Calculated properties

Crystal	Symmetry	measured	Method	Remark	Result
palladium(II) disulfate	P-4n2, no. 118	-	vdW-DF-cx	-	density 3.02 g/cm³; energy above competing phases 76 meV/atom
Cd13Br24	P-3	-	r2SCAN+rVV10	-	density 5.53 g/cm³; energy above competing phases 117 meV/atom; cohesive energy 2.33 eV/atom
Be2SiON2	Cmc21, no. 36	-	r2SCAN	-	calculated least direct gap 6.85 eV
Sc2Au4ZnAl	P-3m1	-	r2SCAN	-	density 11.05 g/cm³; energy above competing phases 3 meV/atom; cohesive energy 4.07 eV/atom; states at Fermi level 0.26 per eV per atom
MnCu5O4	P4/mmm, no. 123	-	r2SCAN+U	-	largest atomic moment 3.32 μB; magnetisation 0.00 T; size of the spin polarisation at Fermi level 0.00 %; lead of parallel spins over the best other order -61 meV per magnetic atom
Ti2CuSbO6	P-1, no. 2	-	r2SCAN+rVV10	-	volume 11.7 Å³ per atom
FeHgCuS3	C2, no. 5	-	a study of an altermagnet's splitting in HSE06 (with r2SCAN's k-mesh correction)	from a coarse k-mesh	mean altermagnetic splitting in HSE06 0.036 eV
ScLaSr2O5	C2, no. 5	-	r2SCAN	-	formation energy -3.40 eV per atom
(02-21) Pd17La2 surface	R-3m, no. 166	-	r2SCAN	-	surface energy 1.55 J/m²
(11-1) monoclinic chromous sulfide surface	-	-	r2SCAN	may be polar	surface energy 0.92 J/m²
Cr4Si3	P2/m	-	r2SCAN	-	volume 12.3 Å³ per atom
paratellurite (tellurium(IV) oxide)	-	cohesive energy 241.8 kcal/mol	diffusion Monte Carlo on cohesion (with LDA's fixed nodes)	-	cohesive energy by diffusion Monte Carlo 3.52 eV per atom
IrCo	I41/amd, no. 141	-	r2SCAN	-	shear modulus 127 GPa; Young's modulus 330 GPa
Li2CuFeO4	P2/c	-	r2SCAN+U	-	magnetic moment 0.00 μB per atom
MoNbAlO7	P21/c, no. 14	-	r2SCAN+rVV10	-	density 5.05 g/cm³; energy above competing phases 43 meV/atom; cohesive energy 6.32 eV/atom
SrCsSb	P4/nmm, no. 129	-	G0W0 with spin-orbit coupling	-	calculated band gap 2.41 eV
CdCuO2	I4/mcm, no. 140	-	r2SCAN+U	-	calculated band gap 1.23 eV
Be2La2GeSi	P-6m2, no. 187	-	r2SCAN	-	calculated band gap 0.00 eV
calcium dichloride	Pbca, no. 61	CaCl2 (Pnnm): band gap 10.5 eV (single crystal, XPS and quantum yield)	HSE06	-	calculated band gap 7.10 eV
Zr2OSe3	P21/m, no. 11	-	r2SCAN+rVV10	-	formation energy -2.00 eV per atom
LiHf2O6B	Pc, no. 7	-	r2SCAN	-	density 7.76 g/cm³; cohesive energy 6.97 eV/atom
Ti3CTe	Imma, no. 74	-	r2SCAN+rVV10	-	calculated band gap 0.00 eV
BiHgLi	Pnma, no. 62	-	r2SCAN+D4	-	bulk modulus 29 GPa
CrNaP2S6	Fdd2, no. 43	-	r2SCAN	-	bulk modulus 23 GPa
CuCoSe2	P63mc	-	r2SCAN+rVV10	-	magnetic moment 0.00 μB per atom
beta-ferrous selenide	P4/nmm, no. 129	volume 19.68 Å³/atom (293 K, diffraction)	r2SCAN+rVV10	-	volume 21.0 Å³ per atom
AlSrSbO4	P4/nmm, no. 129	-	r2SCAN	-	density 4.96 g/cm³; energy above competing phases 148 meV/atom; cohesive energy 5.28 eV/atom
Magnéli phase Ti6O11	P-1, no. 2	-	r2SCAN+U	-	bulk modulus 192 GPa
ScSb3Te6	Pm	-	r2SCAN+rVV10	-	volume 32.4 Å³ per atom
BaLiCl3	Pnma, no. 62	-	r2SCAN0	the crystal is unstable	width of the voltage window against Li 4.16 V
NbSn7S12	Pm, no. 6	-	r2SCAN	-	volume 24.4 Å³ per atom
Ti5ZnN6	C2/m, no. 12	-	r2SCAN	-	formation energy -1.61 eV per atom